Q: What does TPSS give for ordered Sc0.6Al0.4N (I4/mmm, tetragonal)?
A: The theoretical band gap is 0.29 eV.

Q: What does PBEsol give for RuRhAl2 (P4/mmm)?
A: The bulk modulus is 217 GPa.

Q: What does r2SCAN give for Ba2ZrRuO6 (Fm-3m) (-3% biaxial strain in the (001) plane)?
A: The net moment is 0.20 μB/atom.

Task: estimate the PBEsol result for Al2InBSb4 (P3m1, trigonal).
Answer: volume 27.6 Å³/atom

Task: estimate the PBEsol result for VIrS4 (P21/c) (at 5 GPa).
Answer: density of states within about 0.4 eV of the Fermi level 0.479 states/eV per atom, spin polarisation near the Fermi level 5.69 % and largest spin moment on one atom 1.333 μB

Task: estimate the rev-vdW-DF2 result for Cr2OSBr2 (Pmm2, orthorhombic).
Answer: volume 20.2 Å³/atom

Q: What does PBEsol give for ordered Ga0.75Al0.25As0.75Sb0.25 (Cm, monoclinic)?
A: The theoretical band gap is 0.33 eV.

Q: What does HSE06@PBE give for Y2S2Te (I4_1md, tetragonal)?
A: The theoretical smallest direct gap is 2.809 eV.

Task: estimate the PBE result for Al2Te3 (aluminum telluride) (R3, rhombohedral) (applied [1-100]–[0001] shear of +3%).
Answer: energy relative to the unstrained cell 0.985 meV/atom and shear stress 0.322 GPa

Task: estimate the mBJ result for Cd3Zn2S3Se2 (R3m) (-4.5% uniaxial strain along [1-100]).
Answer: mean electron mass 0.22 m_e

Q: What does PBEsol give for TaZrGe2 (Pmm2, orthorhombic) (at the lattice parameters of TiTaGe2)?
A: The density of states within about 0.2 eV of the Fermi level is 0.453 states/eV per atom and the mean Fermi velocity is 5.827 10⁵ m/s.

Q: What does r2SCAN give for RuNiPtAl2 (I4mm)?
A: The density of states within about 0.2 eV of the Fermi level is 1.089 states/eV per atom.

Q: What does PBEsol give for PrAu2Al2 (P4/nmm) (+1.5% biaxial strain in the (110) plane, other dimensions held)?
A: The mean in-plane stress, positive in tension is 2.750 GPa.

Task: estimate the PBE result for NiCoGeSi (Pmc2_1, orthorhombic) ((100)-plane biaxial strain: -0.75%).
Answer: lattice constant a 3.306 Å, lattice constant b 5.862 Å, lattice constant c 5.245 Å, density 7.135 g/cm³, mean distance to the nearest neighbour 2.304 Å and shortest distance from Si to its first shell of neighbours 2.289 Å

Task: estimate the PBEsol result for an atomically thin sheet of ordered Mo0.25W0.75Te2.
Answer: electron affinity 3.62 eV

Task: estimate the PET-MAD-S 1.6 (machine-learned potential) result for Sb (antimony) (Fm-3m, cubic).
Answer: volume 27.1 Å³/atom
Experiment gives it a volume of 24.49 Å³/atom (diffraction).

Task: estimate the PBE result for face-centered cubic nickel.
Answer: density of states within about 0.2 eV of the Fermi level 1.639 states/eV per atom, mean Fermi velocity 2.874 10⁵ m/s, spin polarisation near the Fermi level -78.74 % and largest spin moment on one atom 0.638 μB
When Ni (Fm-3m) is measured, the ordered moment is 0.62 μB (for Ni, neutron scattering).

Q: What does r2SCAN+rVV10 give for NbTiSe3Te (P3m1) (-0.75% biaxial strain in the (0001) plane)?
A: The strain normal to the (0001) plane is 0.364 %.

Task: estimate the PBEsol result for ordered Si2.5Ge0.5P4 (Pm, monoclinic).
Answer: energy of formation 0.08 eV/atom

Task: estimate the SCAN result for spinel cadmium indate (Fd-3m, cubic).
Answer: theoretical band gap 1.28 eV

Q: What does PBE give for Mn7NaO7F (P3m1, trigonal) (-0.8% [0001] uniaxial strain) (remark: not the ground state)?
A: The mean transverse strain is 0.286 %.

Q: What does SevenNet-l3i5 (machine-learned potential) give for AgCaGe (P-62m, hexagonal) ((0001)-plane biaxial strain: +0.5%)?
A: The volume is 22.1 Å³/atom.

Task: estimate the PBE result for BaSrNiO3 (Imm2) (at 3 GPa) (remark: doubtful).
Answer: density of states within about 0.2 eV of the Fermi level 0.365 states/eV per atom

Q: What does revPBE+D3 give for 2H ε-gallium selenide?
A: The energy of formation is -0.65 eV/atom.
Experimentally, GaSe (P-6m2) has a formation enthalpy of -159 kJ/mol (298 K).

Task: estimate the PBE result for Pt2CoRh (C2/m, monoclinic) (uniaxial strain ∥ [001]: +2%, transverse dimensions constant).
Answer: density of states within about 0.2 eV of the Fermi level 1.363 states/eV per atom, mean Fermi velocity 2.998 10⁵ m/s, spin polarisation near the Fermi level -22.62 % and largest spin moment on one atom 2.020 μB

Task: estimate the MACE-MPA-0 (machine-learned potential) result for CaNiPCl (I-4m2).
Answer: volume 21.3 Å³/atom

Q: What does LDA give for ordered Hf0.2Zr0.8N (R-3m, rhombohedral) ((0001)-plane biaxial strain: +2%)?
A: The theoretical band gap is 0.00 eV.

Q: What does vdW-DF-cx give for As (Cmce)?
A: The lowest optical phonon at the zone centre (negative if imaginary) is 38.24 cm⁻¹.

Task: estimate the PBEsol result for an atomically thin sheet of TiSeTe.
Answer: mean in-plane Young's modulus of the sheet 20.18 N/m

Q: What does r2SCAN give for SnAuZnLi (F-43m, cubic)?
A: The density of states within about 0.2 eV of the Fermi level is 0.216 states/eV per atom and the mean Fermi velocity is 11.27 10⁵ m/s.

Q: What does SevenNet-0 (machine-learned potential) give for ordered Ba3Ge0.5Sn0.5O (P4/mmm, tetragonal)?
A: The elastic constant C44 is 15.84 GPa, the Poisson's ratio (Hill average) is 0.314, the longitudinal speed of sound in a polycrystal is 3.356 km/s, the transverse speed of sound in a polycrystal is 1.747 km/s and the elastic Debye temperature is 181.1 K.

Q: What does HSE06@PBE give for ordered Zr0.5Hf0.5O2 (P-4m2, tetragonal)?
A: The theoretical band gap is 6.27 eV.